DFT results

At the GGA-PBEsol level, Au1 Co1 Cu2 Sn4 (P2/m, no. 10) shows a formation energy of -0.1 eV/atom.

According to GGA-PBEsol, Mo2 O12 Re1 W1 (I4mm, no. 107) (-1.2% uniaxial strain along [001]) has a mean transverse strain of 0.217 %.

According to AM05, lanthanum aluminate (I4/mcm, no. 140) has a volume of 11 Å³/atom. Experiment gives LaAlO3 (Pm-3m) a volume of 11.08 Å³/atom (diffraction).

According to GGA-PBE, Al2 Ga3 In1 N6 (Cm, no. 8) has a bulk modulus of 168 GPa.